Computed values

When the (100) surface of SrZn2Al5 in Immm (10.4 Å film) is calculated with HSE, the work function is 3.77 eV.

We ran r²SCAN+rVV10 on Ag substituting for Au (next to 5 Au, 4 Sc and 1 V) in ScVAu4 in P4/mmm (1 in 16) and found that its density of states within about 0.4 eV of the Fermi level is 0.455 states/eV per atom, its spin polarisation near the Fermi level is 29.93 %, its net spin moment of the cell is 7.615 μB and its largest spin moment on one atom is 2.187 μB.

We ran AM05 on a Ge substitutional on Sn in kesterite AZTS (1/4 substitution) (remark: doubtful: it includes the strain energy of another functional's geometry) and found that its substitution energy is 0.15 eV.

When a Sn substitutional on Sb in Ti₄AuSbN₂ in #187 (1/4 substitution) is calculated with r²SCAN+SOC, the substitution energy is -0.24 eV.

When neutral interstitial Cr in CrSnO₄ in #119 (30-site supercell) is calculated with GGA-PBEsol (remark: doubtful), the largest spin moment on one atom is 2.535 μB.

We ran MS-PBEl on a neutral Ir-on-Ni antisite in IrNiCu₂Al₄ in #35 (supercell size: 32 atoms, reference: pure elements) (remark: doubtful: it includes the strain energy of another functional's geometry) and found that its defect formation energy is -1.24 eV.

We ran HSE on a Ga substitutional on Zn (site 1 of 3) in HgZn₂O₃ in #43 (1/8 substitution) and found that its computed gap between filled and empty levels is 0.000 eV.

When a Bi substitutional on Sn (site 6 of 6) in Si₇GeSn₆ in #44 (1/12 substitution) is calculated with r²SCAN, the substitution energy is 1.15 eV.

When a (100) film of CsRbCaCl₄ (≈8 Å thick, Ca → Cd substitution at the outermost Ca sites) is calculated with GGA-PBEsol, the computed band gap is 3.19 eV.

When a Bi substitutional on Se (next to 3 Cd and 1 Zn) in Cd₃Zn₅S₅Se₃ in #6 (1/6 substitution) is calculated with r²SCAN (remark: doubtful: the moment doesn't fit the electron count, so bands are partly filled on this k-mesh), the net spin moment of the cell is 0.778 μB and the largest spin moment on one atom is 0.204 μB.

We ran r²SCAN on SrNiSi3 in I4mm and found that its lattice constant a is 4.172 Å and its lattice constant c is 9.779 Å. Measurements on SrNiSi3 (I4mm) find a = 4.193 Å (X-ray powder diffraction).

We ran DFT-LDA on Co2AlGe in P4/mmm and found that its density of states within about 0.4 eV of the Fermi level is 0.540 states/eV per atom.